Calculated properties

| Crystal | Space group | Case | measured | Theory | Remark | Result |
|---|---|---|---|---|---|---|
| ZrSnSi$_{2}$O$_{8}$ | #71 | under biaxial strain of -4.5% in the (001) plane | - | r²SCAN | - | hole effective mass m$_{h}$* harmonically averaged over directions 1.605 m_e |
| chalcopyrite CuGaSe$_{2}$ | - | under biaxial strain of -1.2% in the (001) plane | - | r²SCAN | - | elastic strain energy 1.839 meV/atom; mean in-plane stress (negative in compression) -1.073 GPa |
| Hf$_{2}$Zr$_{2}$N$_{3}$ | #160 | under biaxial strain of -0.8% in the (0001) plane | - | PBE | - | electronic density of states near the Fermi level (within about 0.2 eV) 0.642 states/eV per atom; elastic strain energy 2.257 meV/atom; mean in-plane stress (negative in compression) -3.461 GPa |
| NbSi2C3 | P3m1 | -2.4% biaxial strain in the (11-20) plane | - | PBE | - | V/N 11.4 Å³ per atom |
| tetragonal Mg2Zn2SSeTe2 | P4mm, #99 | - | - | r2SCAN+rVV10 | - | electronic density of states near the Fermi level (within about 0.2 eV) 0.099 states/eV per atom |
| TaAs | I41md | - | - | BLYP | - | V/N 18.6 Å³ per atom |
| ZnMn$_{3}$O$_{7}$ | #148 | under biaxial strain of +2% in the (0001) plane | - | PBE | - | magnetization M 0.82 Bohr magnetons per atom |
| SnWS3Se | P3m1 | +2% biaxial strain in the (0001) plane, other dimensions held | - | r2SCAN+D3(BJ) | - | elastic strain energy 11.84 meV/atom; mean in-plane stress (negative in compression) 4.524 GPa |
| AgCuBr$_{2}$ | #115 | using the AgCuCl$_{2}$ cell parameters | - | vdW-DF-cx | doubtful: it relaxed to a cell whose proportions differ from the given one's by over 8%; without LO-TO splitting | top zone-centre optical mode 215 1/cm |
| NbMoPt2 | Pm | -2% biaxial strain in the (001) plane | - | PBEsol | - | calculated electronic band gap 0.00 eV |
| Ga3Se2S | - | sheet | - | PBE | - | average nearest-neighbour interatomic distance 2.424 Å; thickness excluding van der Waals radii 4.919 Å; cell parameter a 3.752 Å; lattice parameter b 19.47 Å; mean distance d$_{avg}$ of the 4 nearest atoms from the Ga site 2.455 Å |
| Zr$_{2}$Ag | #139 | - | volume 21.08 Å³/atom (diffraction) | PBE | - | V/N 21.5 Å³ per atom |
| ordered InSe$_{0.75}$S$_{0.25}$ | #156 | under biaxial strain of -1% in the (0001) plane | - | LDA | - | V/N 27.1 Å³ per atom |
| 15R-ZnS | #160 | - | ZnS (phase not stated): hole mass 0.57 m_e (weighted average) | mBJ | - | hole effective mass m$_{h}$* harmonically averaged over directions 0.591 m_e |
| ErGdNiSb$_{2}$ | #186 | - | - | PBE+U | - | V/N 24.3 Å³ per atom |
| MgSnO2 | P21/m | +0.5% uniaxial strain along [010] | - | MACE-MPA-0 (machine-learned potential) | - | elastic strain energy 0.055 meV/atom; uniaxial stress σ (positive in tension) 0.207 GPa |